Sn8Pd3Au5 [P-3m1, #164], -0.75% biaxial strain in the (0001) plane
functional: r2SCAN
volume: 21.6 Å³ per atom

WTiCN [P3, #143]
functional: PET-OMat-S (machine-learned potential)
volume: 10.9 Å³ per atom

HfNbTi2O8 [Pmmm], +2% biaxial strain in the (001) plane
functional: SevenNet-0 (machine-learned potential)
volume: 11.9 Å³ per atom

SnZrBa2O6 [P4/mmm, #123]
functional: SevenNet-0 (machine-learned potential)
volume: 15.0 Å³ per atom

silver chromium diselenide (AgCrSe2) [R-3m, #166]
functional: PBE
volume: 20.1 Å³ per atom
measured: AgCrSe2 (R3m): volume = 20.74 Å³/atom (300 K, diffraction)

Zn2CdMgS4 [P3m1, #156], +0.75% biaxial strain in the (0001) plane
functional: PBEsol
volume: 21.5 Å³ per atom

zincblende tantalum carbide
functional: PBEsol
volume: 13.8 Å³ per atom
measured: TaC (Fm-3m): volume = 11.04 Å³/atom (diffraction)

cubic perovskite lead hafnate, started as Pm-3m
functional: revTPSS
volume: 14.0 Å³ per atom
measured: PbHfO3 (Pbam): volume = 14.12 Å³/atom (diffraction)

hafnium diselenide (HfSe2) [Pa-3, #205]
functional: PBE+D3(BJ)
volume: 23.4 Å³ per atom

Ga [I-43d]
functional: SevenNet-l3i5 (machine-learned potential)
volume: 19.0 Å³ per atom
measured: Ga (Cmcm): volume = 18.68 Å³/atom (257 K, diffraction)

AlCuPt [I4mm, #107], at 9 GPa
functional: PBEsol
volume: 12.8 Å³ per atom

Fe5B2Si [I4/mcm]
functional: SevenNet-l3i5 (machine-learned potential)
volume: 9.8 Å³ per atom

AlGaIn2O4 [P-3m1, #164]
functional: PBEsol
volume: 12.2 Å³ per atom

FeCo [C2/m, #12]
functional: MEAM (force field)
volume: 11.5 Å³ per atom
measured: FeCo (Pm-3m): volume = 11.66 Å³/atom (diffraction)

barium titanate (BaTiO3) [Amm2, #38]
functional: rigid-ion Morse (force field)
remark: doubtful
volume: 12.8 Å³ per atom
measured: volume = 12.85 Å³/atom (diffraction)

Cu3Li3NAs [Pmmm, #47]
functional: PBE
volume: 20.4 Å³ per atom

cobalt monosilicide (CoSi) [Pnma, #62]
functional: SevenNet-l3i5 (machine-learned potential)
volume: 11.6 Å³ per atom

BiPSeTe2 [R3m, #160]
functional: PBE+D3(BJ)
volume: 27.0 Å³ per atom

1T-titanium diselenide
functional: r2SCAN+rVV10
volume: 22.1 Å³ per atom
measured: volume = 21.60 Å³/atom (diffraction)

Sn2V [Fddd, #70], -0.8% uniaxial strain along [010]
functional: PBEsol
volume: 19.6 Å³ per atom
measured: unstrained Sn2V (Fddd): volume = 20.24 Å³/atom (diffraction)

CrNaKO3 [C2/c, #15]
functional: PBE+U
volume: 14.3 Å³ per atom

TiZrHf2O8 [C222, #21], +1.6% uniaxial strain along [001]
functional: PBEsol
volume: 13.3 Å³ per atom

Mn2STe [Pm, #6], +1.5% uniaxial strain along [100]
functional: PBEsol
volume: 21.9 Å³ per atom

SrCa2P2O8 [R-3m, #166], +3.6% uniaxial strain along [0001]
functional: PET-OMAD-S (machine-learned potential)
volume: 11.9 Å³ per atom